First-principles data

According to GGA-PBEsol, Cr$_{6}$PdGa (Pm$\bar{3}$) has a volume per atom of 11.9 Å³/atom. According to HSE, K$_{2}$ZnSe$_{2}$ (Ibam) (same cell size and shape as K$_{2}$MnSe$_{2}$) has a theoretical minimum direct band gap of 2.978 eV. In experiments on unstrained K2ZnSe2 (Ibam), the band gap is 3.4 eV (powder, diffuse reflectance). At the HSE06+D3(BJ) level, GeH$_{3}$BrClF (Pnma) (remark: doubtful: it includes the strain energy of another functional's geometry) shows a ΔE$_{f}$ of -0.44 eV/atom. At the PBEsol+SOC level, Na$_{3}$Mn$_{2}$BiO$_{6}$ (C2/m) shows a maximum site-projected spin moment of 3.483 μB and a maximum absolute site-resolved orbital moment m$_{orb}$ of 0.000 μB.